Calculations on Cs<sub>3</sub>Sb<sub>2</sub>I<sub>9</sub> (cesium antimony iodide) [No. 164] (on the r2SCAN+rVV10 structure) with r2SCAN0 yield a theoretical smallest direct band-gap energy E<sub>g</sub>,dir of 2.56 eV.
Calculations on NaCl-type strontium sulfide with RPBE yield a theoretical E<sub>gap</sub> of 2.73 eV. Experiment gives SrS (Fm-3m) a band gap of 4.3 eV (face-centred cubic).
With r2SCAN+U, we obtain for Mn3O4 [I41/amd] a unit cell dimension a of 5.780 Å and a c-axis length of 9.480 Å. In the lab, it shows a = 5.769, c = 9.46 Å (295 K, diffraction).
With vdW-DF-cx, Reuss's bound, as under hydrostatic pressure, we obtain for Ca(OH)2 [P-3m1] a bulk modulus K of 34 GPa. When it is measured, the bulk modulus is 32.2 GPa (single crystal, Brillouin scattering).
With HSEsol, we obtain for NaInO<sub>2</sub> (sodium indate) [No. 166] a volume of 12.1 Å³/atom.
Calculations on ceria (CeO<sub>2</sub>) with HSE06 hybrid DFT yield a static ε<sub>r</sub> of 27.8. In experiments on it, the static permittivity is 26 (cubic).
With SCAN, we obtain for zinc-blende indium arsenide a speed of sound for longitudinal waves of 4.14 km/s, a shear sound velocity of 2.26 km/s and a θ<sub>D</sub> of 244 K. Measurements on it find a longitudinal speed of sound of 4.35 km/s, a transverse speed of sound of 2.35 km/s and a Debye temperature of 248 K (cubic, 300 K).
Calculations on alpha-V2O5 [Pmmn] with LAK yield a unit cell dimension a of 3.558 Å, a lattice constant b of 11.583 Å and a c-axis length of 4.359 Å. Measurements on it find a = 3.564, b = 11.512, c = 4.368 Å (292 K, diffraction, on the paper's own axes).
Calculations on GdFe<sub>3</sub>(BO<sub>3</sub>)<sub>4</sub> (gadolinium iron borate) [No. 155] with r2SCAN+D4 yield a polycrystalline shear modulus G of 56.9 GPa, an effective isotropic Young modulus Y of 155 GPa, an isotropic Poisson ratio ν of 0.359, an elastic modulus C<sub>11</sub> of 336 GPa, an elastic modulus C<sub>12</sub> of 193 GPa and an elastic modulus C<sub>13</sub> of 113 GPa.
With GGA-PBE, we obtain for CsMnBr<sub>3</sub> (cesium manganese bromide) [No. 194] a polycrystalline shear modulus G of 4.74 GPa, an effective isotropic Young modulus Y of 12.5 GPa, an isotropic Poisson ratio ν of 0.317, an elastic modulus C<sub>11</sub> of 19.4 GPa, an elastic modulus C<sub>12</sub> of 7.0 GPa and an elastic modulus C<sub>13</sub> of 4.4 GPa.
Calculations on Ba3V4O13 [C2/c] with HSEsol yield a volume of 16.4 Å³/atom. In experiments on it, the volume is 16.68 Å³/atom (diffraction).
Calculations on marcasite-type chromium diantimonide with PBE+U (remark: in its own antiferromagnetic order) yield a net magnetization of 0.00 μB per atom. Measurements on CrSb2 (I4/mcm) find a saturation moment per atom of 0.4 μB (saturation moment).